Computed values

* AcMgReO<sub>6</sub> [P312]: r2SCAN calculated spin-orbit-corrected direct band-gap energy 2.29 eV
* tellurium dioxide (TeO<sub>2</sub>) [P-1]: r2SCAN calculated spin-orbit-corrected direct band-gap energy 3.13 eV; vs expt.: TeO2 (alpha-TeO2 (paratellurite), P41212): smallest direct gap 3.79 eV (powder, diffuse reflectance spectroscopy)
* SrTcO<sub>4</sub>I [C2/m]: r2SCAN+rVV10 calculated spin-orbit-corrected direct band-gap energy 1.42 eV
* Sr<sub>2</sub>YPaAs<sub>4</sub> [P2/m]: r2SCAN+rVV10 calculated spin-orbit-corrected direct band-gap energy 0.55 eV
* HfTiCo2Bi2 [Pm]: r2SCAN calculated spin-orbit-corrected direct band-gap energy 1.04 eV
* Pb<sub>3</sub>PoO<sub>4</sub>Br<sub>2</sub> [Amm2]: r2SCAN calculated spin-orbit-corrected direct band-gap energy 2.21 eV
* BaSr3Bi2O [I4mm]: r2SCAN+rVV10 calculated spin-orbit-corrected direct band-gap energy 0.52 eV
* Mg<sub>2</sub>InTaN<sub>4</sub> [I-42m]: r2SCAN calculated spin-orbit-corrected direct band-gap energy 2.87 eV
* C<sub>6</sub>I<sub>2</sub>F<sub>4</sub> [P2<sub>1</sub>/c]: r2SCAN+rVV10 calculated spin-orbit-corrected direct band-gap energy 3.17 eV
* TlPbSeCl [R3m]: r2SCAN+rVV10 calculated spin-orbit-corrected direct band-gap energy 0.83 eV
* schuetteite (basic mercuric sulfate) [P3<sub>1</sub>21]: r2SCAN+rVV10 calculated spin-orbit-corrected direct band-gap energy 1.17 eV
* Cs3Tl3SrI8 [R-3m]: r2SCAN+rVV10 calculated spin-orbit-corrected direct band-gap energy 3.39 eV
* LaAcO<sub>2</sub>Se [I4mm]: r2SCAN calculated spin-orbit-corrected direct band-gap energy 2.98 eV
* BaPtF [R-3m]: r2SCAN calculated spin-orbit-corrected direct band-gap energy 1.00 eV
* CsTlSiSe<sub>2</sub>S [C2/m]: r2SCAN+rVV10 calculated spin-orbit-corrected direct band-gap energy 2.68 eV
* Cs3SrPb2Cl9 [P-3m1]: r2SCAN+rVV10 calculated spin-orbit-corrected direct band-gap energy 2.74 eV
* PaS<sub>4</sub>I [P2<sub>1</sub>/m]: r2SCAN+rVV10 calculated spin-orbit-corrected direct band-gap energy 0.97 eV
* Rb3AuTe2 [R-3c]: r2SCAN+rVV10 calculated spin-orbit-corrected direct band-gap energy 2.20 eV
* ordered Tl<sub>2</sub>Te<sub>0.5</sub>S<sub>0.5</sub> [C2/c]: r2SCAN+rVV10 calculated spin-orbit-corrected direct band-gap energy 0.55 eV
* lead(II) oxide (PbO) [Pmn2<sub>1</sub>]: r2SCAN+rVV10 calculated spin-orbit-corrected direct band-gap energy 2.15 eV; vs expt.: PbO (P4/nmm): smallest direct gap 2.84 eV (300 K, optical absorption)
* BaLaSb<sub>2</sub>Te<sub>6</sub> [P2<sub>1</sub>/c]: r2SCAN+rVV10 calculated spin-orbit-corrected direct band-gap energy 0.56 eV
* Cs<sub>3</sub>Cd(NO<sub>3</sub>)I<sub>4</sub> [Pnma]: r2SCAN+rVV10 calculated spin-orbit-corrected direct band-gap energy 3.36 eV
* LiAc<sub>3</sub>B<sub>2</sub>O<sub>8</sub> [P-3m1]: r2SCAN calculated spin-orbit-corrected direct band-gap energy 5.01 eV
* Cs2TlInI4 [P2/m]: r2SCAN+rVV10 calculated spin-orbit-corrected direct band-gap energy 2.64 eV
* PdSnS<sub>4</sub> [P2/m]: r2SCAN+rVV10 calculated spin-orbit-corrected direct band-gap energy 0.92 eV
* Sr2YbSbBr3 [P4/mmm]: r2SCAN+rVV10 calculated spin-orbit-corrected direct band-gap energy 0.06 eV
* C<sub>16</sub>H<sub>17</sub>IO<sub>3</sub> [P-1]: r2SCAN+rVV10 calculated spin-orbit-corrected direct band-gap energy 3.22 eV
* HgZn(AsO4)(OH) [Pnma]: r2SCAN calculated spin-orbit-corrected direct band-gap energy 2.14 eV
* K<sub>6</sub>Pb<sub>2</sub>O<sub>5</sub> [P-1]: r2SCAN calculated spin-orbit-corrected direct band-gap energy 2.55 eV
* TlGa<sub>3</sub>I<sub>4</sub> [Cmmm]: r2SCAN+rVV10 calculated spin-orbit-corrected direct band-gap energy 1.38 eV
* Cs<sub>4</sub>Hg<sub>3</sub>Cl<sub>10</sub> [I4/mmm]: r2SCAN+rVV10 calculated spin-orbit-corrected direct band-gap energy 1.69 eV
* Cs<sub>2</sub>K<sub>2</sub>SI<sub>2</sub> [I4/mmm]: r2SCAN+rVV10 calculated spin-orbit-corrected direct band-gap energy 1.87 eV